First-principles data

[PET-MAD-S 1.6 (machine-learned potential)] Zr4S5TeSe2 (space group Cm): mean atomic volume = 26 Å^3/atom
[MACE-MPA-0 (machine-learned potential)] VWSi4 (space group Cmmm): mean atomic volume = 13 Å^3/atom
[SevenNet-l3i5 (machine-learned potential)] HfNbCN (space group C2): mean atomic volume = 12 Å^3/atom
[PBEsol] Zn2SSe (space group P-4m2): mean atomic volume = 21 Å^3/atom
[PBEsol] PbSb2O6-type CaSb2O6 (space group P-31m), +1.6% biaxial strain in the (10-10) plane: mean atomic volume = 14 Å^3/atom; vs measured: unstrained CaSb2O6 (P-31m): volume 13.27 Å³/atom (294 K, diffraction)
[r2SCAN] ordered Sn0.375Si0.625 (space group R3m): mean atomic volume = 25 Å^3/atom
[PET-OMAD-S (machine-learned potential)] ordered Sc0.5Ga0.5N (space group C2/m): mean atomic volume = 10 Å^3/atom
[CHGNet 0.3.0 (machine-learned potential)] ordered CoGe0.5Si0.5 (space group P21), ε_[010] = +0.5%, uniaxial: mean atomic volume = 12 Å^3/atom
[PET-OMat-S (machine-learned potential)] B2 FeCo: mean atomic volume = 11 Å^3/atom; vs measured: volume 11.66 Å³/atom (diffraction)
[PBE+D3(BJ)] ordered W0.5Mo0.5Se2 (space group P-6m2): mean atomic volume = 20 Å^3/atom
[PBEsol] orthorhombic MgSiN2 (space group Pna21), (100) plane strained biaxially by -3%: mean atomic volume = 10 Å^3/atom
[MACE-MPA-0 (machine-learned potential)] Au2SnBi (space group P-6m2): mean atomic volume = 25 Å^3/atom
[PET-OMat-S (machine-learned potential)] ordered Mg0.5Zn0.5O (space group Pm), (010) plane strained biaxially by -1%: mean atomic volume = 12 Å^3/atom
[PBEsol] HfTaMoSi6 (space group P2), (100) plane strained biaxially by +2.4%: mean atomic volume = 15 Å^3/atom
[r2SCAN+rVV10] rutile-type CoF2, (001) plane strained biaxially by +0.8%: mean atomic volume = 12 Å^3/atom; vs measured: unstrained CoF2 (P42/mnm): volume 11.69 Å³/atom (diffraction)
[PBE] galena (PbS): mean atomic volume = 27 Å^3/atom; vs measured: volume 25.86 Å³/atom (120 K, diffraction)
[vdW-DF2] Sb2S3 (space group R-3m): mean atomic volume = 28 Å^3/atom; vs measured: Sb2S3 (Pnma): volume 24.37 Å³/atom (diffraction)
[PBE] L12 PdCu3 (space group Pm-3m): mean atomic volume = 13 Å^3/atom; vs measured: volume 12.56 Å³/atom (diffraction)
[PBEsol] Y3TiO6 (space group P-62m), (0001) plane strained biaxially by +2.25%: mean atomic volume = 17 Å^3/atom
[PET-MAD-S 1.6 (machine-learned potential)] K2CdZnSb2 (space group P-6m2): mean atomic volume = 33 Å^3/atom
[PBE] alpha-quartz SiO2, (0001) plane strained biaxially by -0.5%: mean atomic volume = 12 Å^3/atom; vs measured: unstrained SiO2 (P3121): volume 12.62 Å³/atom (diffraction)
[PBEsol] Pb2FeNbO6 (space group P4/mmm): mean atomic volume = 12 Å^3/atom
[PBEsol] CuAu-ordered GaP0.5As0.5 (space group P-4m2): mean atomic volume = 21 Å^3/atom
[SevenNet-l3i5 (machine-learned potential)] Ni2Zn2SbAs (space group P4mm): mean atomic volume = 15 Å^3/atom
[MACE-MPA-0 (machine-learned potential)] ZrNiSi2 (space group Pmn21), (001) plane strained biaxially by -0.8%: mean atomic volume = 14 Å^3/atom
[PET-MAD-S 1.6+D3(BJ) (machine-learned potential)] W3MoS6Se2 (space group Imm2), (010) plane strained biaxially by -2%: mean atomic volume = 18 Å^3/atom
[PBEsol] rock-salt ScN (space group Fm-3m): mean atomic volume = 11 Å^3/atom; vs measured: volume 11.39 Å³/atom (diffraction)
[PBEsol] CsCl-type PtAl: mean atomic volume = 14 Å^3/atom
[PBEsol] Ti2VPt (space group Fm-3m): mean atomic volume = 15 Å^3/atom
[r2SCAN] L12 LuAl3 (space group Pm-3m): mean atomic volume = 18 Å^3/atom
[PET-OMat-S (machine-learned potential)] ScNaInHg (space group P4/nmm): mean atomic volume = 23 Å^3/atom
[PET-MAD-S 1.6 (machine-learned potential)] ZnSiP2 (space group Pmn21): mean atomic volume = 19 Å^3/atom